Task: estimate the PBE result for NbTaC2 (110) (P4/mmm) (11.2 Å thin film).
Answer: electron work function 3.62 eV

Q: What does PBEsol give for the (010) surface of MnFe3 (Cmmm) (3.9 Å film) (remark: doubtful)?
A: The electron work function is 4.99 eV.

Q: What does WC give for FeNiZnSn (110) (P4mm) (4.3 Å thin film)?
A: The electron work function is 4.24 eV.

Task: estimate the PBEsol result for the (100) surface of TiVO4 (Pmn21) (3.7 Å film).
Answer: electron work function 4.59 eV

Task: estimate the PBE+D3(BJ) result for an isolated sheet of InSbSeTe2 (R3m) (thickness of 3 layers) (remark: doubtful: the k-mesh, or the interpolation on it, may be too coarse).
Answer: electron work function 5.35 eV

Task: estimate the LDA result for an isolated sheet of cobalt(II) iodide (P-3m1) (thickness of 2 layers).
Answer: electron work function 4.76 eV

Q: What does PBE give for ZrTiGeSi3 (100) (C2) (6.5 Å thin film)?
A: The electron work function is 3.82 eV.

Q: What does PBEsol give for MgZnSe2 (110) (P4/mmm) (8.2 Å thin film) (remark: doubtful: the k-mesh, or the interpolation on it, may be too coarse)?
A: The electron work function is 5.13 eV.

Q: What does LDA give for TiPtSi (001) (Pnma) (11.0 Å thin film)?
A: The electron work function is 4.22 eV.

Task: estimate the LDA result for the (010) surface of Y2Sc3AlN6 (C2/m) (4.9 Å film).
Answer: electron work function 2.75 eV

Task: estimate the RPBE+D3 result for CaBe2Ge2 (100) (P4/nmm) (3.9 Å thin film).
Answer: electron work function 3.67 eV

Q: What does r2SCAN give for a film, in (110) orientation, of LuAuSn (~7 Å thick, outermost Au replaced by Hg)?
A: The electron work function is 4.36 eV.

Q: What does PBE+D3 give for Se substituting for I (2-fold site) in a sheet of tellurium monoiodide (1/16 substitution)?
A: The electron work function is 5.31 eV.

Task: estimate the PBE+D3(BJ) result for a sheet of HfZrS2Te2 (Pm) (2 layers) (remark: doubtful).
Answer: electron work function 4.68 eV

Q: What does WC give for MgLuLi2 (110) (Fm-3m) (7.5 Å thin film)?
A: The electron work function is 2.76 eV.

Q: What does PBEsol give for OsRuAs4 (110) (P2/m) (10.6 Å thin film)?
A: The electron work function is 4.89 eV.

Q: What does rev-vdW-DF2 give for an isolated sheet of brucite-type H2FeO2 (thickness of 2 layers)?
A: The electron work function is 2.07 eV.

Q: What does PBE give for a film, in (0001) orientation, of cobalt (~10 Å thick, outermost Co replaced by Cu)?
A: The electron work function is 4.94 eV.

Task: estimate the PBE+D3(BJ) result for a sheet of MnFeSeTe (Pmm2) (3 layers) (remark: doubtful).
Answer: electron work function 4.25 eV

Task: estimate the LDA result for ZnSiSb2 (11-20) (P3m1) (6.5 Å thin film).
Answer: electron work function 4.91 eV

Q: What does PBE give for rock-salt zirconium carbide (001) (Fm-3m) (11.8 Å thin film)?
A: The electron work function is 4.08 eV.
In the lab, ZrC (Fm-3m) shows a work function of 3.5 eV.

Task: estimate the PBE result for LiNiP (100) (P4/nmm) (5.6 Å thin film).
Answer: electron work function 4.25 eV

Task: estimate the r2SCAN result for the (100) surface of Hf2TiN3 (C2/m) (6.6 Å film).
Answer: electron work function 2.32 eV

Task: estimate the PBE+D4 result for BaCuInH6 (110) (F-43m) (10.8 Å thin film).
Answer: electron work function 3.82 eV